DFT results

Formula  Space group  Functional  Cell volume per atom [Å^3/atom]  measured
cubic Cu₃VS₄  #215  LDA  16.8  volume = 19.59 Å³/atom (diffraction)